With rSCAN, we obtain for CdGaAsS (space group R3m) (remark: doubtful: it includes the strain energy of another functional's geometry) a formation energy per atom of -0.63 eV atom⁻¹.

With GGA-PBEsol, we obtain for SnAg2LaGe (space group I4mm, tetragonal) (remark: without LO-TO splitting) a highest phonon wavenumber at q = 0 (without LO–TO splitting) of 225 cm⁻¹.

With OFR2, we obtain for ZrGaCN (space group R3m, rhombohedral) an average volume per atom of 12.6 A^3/atom.

With SevenNet-0 (machine-learned potential), we obtain for SrCd2F6 (space group P-31m) an average volume per atom of 17.3 A^3/atom.

Calculations on ordered Sc0.5Al0.5N (space group C2/m, monoclinic) (uniaxial strain ∥ [100]: -1%) with PBEsol on HSE06 bands + SOC yield a spherically averaged electron mobility μn (300 K) of 289.8 cm²/Vs, an electron mobility along the stress direction at room temperature of 342.9 cm²/Vs, a mean transverse electron mobility (⊥ to the loading axis, 300 K) of 263.2 cm²/Vs, a Tr(μh)/3 at room temperature of 189.3 cm²/Vs, a longitudinal hole mobility μh (along the stress, T = 300 K) of 167.4 cm²/Vs and an average μh normal to the stress axis at room temperature of 200.3 cm²/Vs.

Calculations on MoCo (space group Pm-3m, cubic) with SCAN (remark: not the ground state) yield an average volume per atom of 13.4 A^3/atom.

Calculations on NaRaSF (space group P4/nmm, tetragonal) with HISS yield a Debye temperature ΘD from the average sound velocity of 235.0 K.

With HSE06+D3(BJ), we obtain for SnPtS2Te2 (space group P2/m) (-2.4% uniaxial strain along [100]) (remark: without LO-TO splitting) a highest phonon wavenumber at q = 0 (without LO–TO splitting) of 324 cm⁻¹.

With M06-SX, we obtain for Pt4HfS10 (space group C2/m, monoclinic) a computed smallest direct gap of 2.118 eV.

Calculations on ordered MgS0.5Se0.5 (space group R-3m, rhombohedral) with LDA yield an average volume per atom of 18.2 A^3/atom.

Calculations on YB6 (space group Pm-3m) with rev-vdW-DF2 yield a density of states within about 0.2 eV of the Fermi energy of 0.122 states/eV per atom.

With PBE0-1/3, we obtain for ordered AlP0.4Sb0.6 (space group R3m, rhombohedral) an average volume per atom of 25.4 A^3/atom.

Calculations on GaAl3Mn4La2C2 (space group I4mm, tetragonal) with r²SCAN yield a net magnetic moment μ of 0.87 μ_B/atom.

With r²SCAN, we obtain for B5PAs2Sb2 (space group Imm2) a softest optical mode frequency at q = 0 (negative if unstable) of 100.8 cm⁻¹.

With MACE-MPA-0 (machine-learned potential), we obtain for PdMnTiHf (space group P4mm, tetragonal) a softest optical mode frequency at q = 0 (negative if unstable) of 79.45 cm⁻¹.

With HSE12, we obtain for CaGe2Zn2 (space group I4/mmm, tetragonal) (fixed CaCu2Zn2 cell) a computed Eg of 0.00 eV.

Calculations on Cu3AuPd2 (space group P4/mmm, tetragonal) with PET-OMat-S (machine-learned potential) yield a formation energy per atom of -0.13 eV atom⁻¹.

Calculations on TiRuGe (space group P-62m) with MACE-MPA-0 (machine-learned potential) (remark: doubtful: it relaxed to a cell whose proportions differ from the given one's by over 8%) yield an average volume per atom of 15.1 A^3/atom.

Calculations on ZrSn2S3Se3 (space group P3m1) (+1.5% uniaxial strain along [11-20]) with r2SCAN+D3(BJ) yield a lattice parameter along the a axis of 3.742 Å, a cell parameter along the c axis of 18.11 Å, a ρ of 4.960 g/cm3, an average nearest-neighbour interatomic distance of 2.611 Å, a minimum distance from Sn to its nearest neighbors of 2.584 Å and a maximum first-shell bond length around tin of 2.697 Å.

With vdW-DF-cx, we obtain for Pt2Ti2GeSi (space group R3m, rhombohedral) an average volume per atom of 17.2 A^3/atom.

With r2SCAN+D3(BJ), we obtain for 1T-tin(IV) selenide (space group P-3m1, trigonal) a softest optical mode frequency at q = 0 (negative if unstable) of 123.0 cm⁻¹, a lattice thermal conductivity (κxx + κyy + κzz)/3 at room temperature of 6.846 W/(m K), a phonon thermal conductivity κph in the plane normal to c at room temperature of 9.692 W/(m K), a c-axis phonon thermal conductivity κph at room temperature of 1.154 W/(m K) and an isotropic average of the lattice thermal conductivity tensor at room temperature in the absence of isotopic disorder of 6.979 W/(m K). Measurements on it find a thermal conductivity of 0.9 W/(m K) (single crystal, along c, 300 K, laser flash) and a thermal conductivity of 6.9 W/(m K) (single crystal, in the basal plane, 300 K, laser flash).

Calculations on Al3CuNiIr (space group P4mm, tetragonal) with HSE yield a density of states within about 0.4 eV of the Fermi energy of 0.170 states/eV per atom.

With HSE, we obtain for Mg3BeSeTe3 (space group P3m1, trigonal) an average volume per atom of 28.9 A^3/atom.

With LDA, we obtain for bismuth indate (space group R3c, rhombohedral) an average volume per atom of 13.8 A^3/atom. Measurements on BiInO3 (Pna21) find a volume of 13.99 Å³/atom (diffraction).

With GGA-PBEsol, we obtain for CrNb6 (space group C2/m, monoclinic) a softest optical mode frequency at q = 0 (negative if unstable) of 96.55 cm⁻¹.

Calculations on Tl2MgSe4 (space group R-3m, rhombohedral) with M06-SX yield a computed smallest direct gap of 0.968 eV.

With OFR2, we obtain for γ-silicon nitride (+3.6% shear deformation between [001] and [110]) a computed Eg of 3.00 eV. Measurements on unstrained Si3N4 (c (cubic), Fd-3m) find a band gap of 4.8 eV.

With PET-MAD-S 1.6 (machine-learned potential), we obtain for ZnIr2Hf (space group P4/mmm, tetragonal) (remark: without LO-TO splitting) a highest phonon wavenumber at q = 0 (without LO–TO splitting) of 201 cm⁻¹.

With HSE, we obtain for MoCrTa4Ti4 (space group P-1, triclinic) a formation energy per atom of 0.08 eV atom⁻¹.

Calculations on Y3ScO (space group Pm-3m) with LDA yield a density of states within about 0.2 eV of the Fermi energy of 1.074 states/eV per atom.

Calculations on PtZnCaGe2 (space group I-4m2, tetragonal) with BLYP yield a density of states within about 0.2 eV of the Fermi energy of 0.357 states/eV per atom.

With N12, we obtain for Ga2CuAgTe2S2 (space group C2, monoclinic) a maximum zone-centre phonon frequency ω_max of the modelled cell of 313.4 cm⁻¹.